{"compound": "TiBe4N4", "space_group": "P2/c", "method": "r2SCAN", "shear modulus [GPa]": 150, "Young's modulus [GPa]": 367}
{"compound": "SnNiFe(010) slab", "space_group": "Cmcm", "method": "r2SCAN", "work function [eV]": 4.7}
{"compound": "AlThBa", "space_group": "R-3m", "method": "r2SCAN+rVV10", "volume [Å³/atom]": 38}
{"compound": "SrBa2TeO6(0001) slab", "space_group": "R-3", "method": "r2SCAN", "surface energy [J/m2]": 1.1}
{"compound": "Cu4Te", "space_group": "P-3", "method": "r2SCAN", "net magnetic moment [μB/atom]": 0.0}
{"compound": "beta-silicon nitride", "method": "HSE06", "calculated least direct gap [eV]": 6.01, "lab value": "Si3N4 (Fd-3m): band gap = 4.85 eV (powder, soft X-ray emission and absorption)"}
{"compound": "Th2AlC", "space_group": "P63/mmc", "method": "r2SCAN", "net magnetic moment [μB/atom]": 0.0}
{"compound": "Zr5Hf2B4N4(01-18) slab", "space_group": "R-3m", "method": "r2SCAN", "surface energy [J/m2]": 2.2}
{"compound": "ZrNiGe", "space_group": "Pnma", "method": "r2SCAN+rVV10", "density [g/cm³]": 8.00, "energy above competing phases [meV/atom]": 20, "cohesive energy [eV/atom]": 5.82, "states at Fermi level [per eV per atom]": 0.17}
{"compound": "AlTaOs2(221) slab", "space_group": "Fm-3m", "method": "r2SCAN+rVV10", "work function [eV]": 4.7}
{"compound": "SnInNaTeSe6", "space_group": "C2", "method": "r2SCAN", "electronic permittivity by r2SCAN": 9.01}
{"compound": "Mo2Ti", "space_group": "Cmmm", "method": "r2SCAN", "net magnetic moment [μB/atom]": 0.0}
{"compound": "V2Mg3O5", "space_group": "C2/m", "method": "r2SCANh", "net magnetic moment [μB/atom]": 0.0}
{"compound": "GeSi4H2Cl", "space_group": "C2/m", "method": "r2SCAN+rVV10", "net magnetic moment [μB/atom]": 0.0}
{"compound": "ThPb2O4", "space_group": "I4/mmm", "method": "vdW-DF-cx", "density [g/cm³]": 9.63, "energy above competing phases [meV/atom]": 36}
{"compound": "BeMg2AsCl3", "space_group": "P-3m1", "method": "G0W0 with spin-orbit coupling", "calculated band gap [eV]": 2.5}
{"compound": "RbMg6AlGe3O14HF", "space_group": "P-1", "method": "r2SCAN", "formation energy [eV/atom]": -2.6}
{"compound": "VRh4Zn3", "space_group": "Im-3m", "method": "r2SCAN", "remark": "the magnetic order is undecided", "largest atomic moment [μB]": 0.73, "magnetisation [T]": 0.06, "size of the spin polarisation at Fermi level [%]": 35, "lead of parallel spins over the best other order [meV per magnetic atom]": 1}
{"compound": "ThCe2PbGe4O16", "space_group": "P1", "method": "HSE06", "calculated least direct gap [eV]": 2.36}
{"compound": "silicon monoselenide (SiSe)", "space_group": "Cmcm", "method": "r2SCAN+rVV10", "net magnetic moment [μB/atom]": 0.0}
{"compound": "AgPtMn2", "space_group": "P4/mmm", "method": "r2SCAN", "formation energy [eV/atom]": -0.4}
{"compound": "Na2CdSiO4", "space_group": "Pc", "method": "r2SCAN", "density [g/cm³]": 3.80, "energy above competing phases [meV/atom]": 5, "cohesive energy [eV/atom]": 4.62}
{"compound": "GaFeCa2O6", "space_group": "P21/c", "method": "HSE06", "calculated least direct gap [eV]": 2.09}
{"compound": "ordered SiSe1.5S0.5", "space_group": "I212121", "method": "HSE06", "calculated least direct gap [eV]": 2.68}